First-principles data

## chalcopyrite AgAlTe₂
HSE06@PBE results
theoretical smallest direct gap: 2.011 eV
lab value: band gap = 2.35 eV (chalcopyrite)

## rhombohedral B₂MgO₆Sn [R3̄]
PBE0@PBE results
theoretical smallest direct gap: 6.592 eV

## trigonal Mg₂N₂Sr [P3̄m1], +1.6% uniaxial strain along [11-20]
HSE06@PBE results
theoretical smallest direct gap: 2.907 eV

## zinc-blende BP [F4̄3m], -1.5% uniaxial strain along [110], other dimensions held
PBEsol results
theoretical smallest direct gap: 3.156 eV
lab value: BP (F-43m): smallest direct gap = 4.25 eV (film, photo- and electroreflectance)

## rutile F₂Zn [P4₂/mnm], at 16 GPa
HSE06 results
theoretical smallest direct gap: 6.237 eV
lab value: F2Zn (P42/mnm) at ambient pressure: band gap = 7.0 eV

## tetragonal Ge₃Si [P4̄m2], +3% biaxial strain in the (001) plane
PBE0 results
theoretical smallest direct gap: 1.351 eV

## tetragonal C₂GeSi [P4̄m2]
PBEsol0 results
theoretical smallest direct gap: 3.275 eV

## delafossite AgInO2 [R-3m], at 16 GPa
HSE06@PBE results
theoretical smallest direct gap: 2.905 eV
lab value: AgInO2 (3-layer polytype, R-3m) at ambient pressure: smallest direct gap = 3.0 eV (powder, diffuse reflectance)

## hexagonal SZn, -2% uniaxial strain along [0001]
vdW-DF results
theoretical smallest direct gap: 2.129 eV
lab value: unstrained SZn (2H, P63mc): band gap = 3.91 eV (2 K, gap at Gamma)

## rhombohedral B₂PSb [R3m], -1.5% uniaxial strain along [0001]
PBEsol results
theoretical smallest direct gap: 1.500 eV

## trigonal Hg₂Te₃Zn [P3m1]
PBEsol results
remark: doubtful: the gap is so narrow that the bands may be crossed or inverted
theoretical smallest direct gap: 0.138 eV

## cubic Rb₂Te [Fm3̄m], on the lattice of Rb2Se
LDA results
theoretical smallest direct gap: 2.460 eV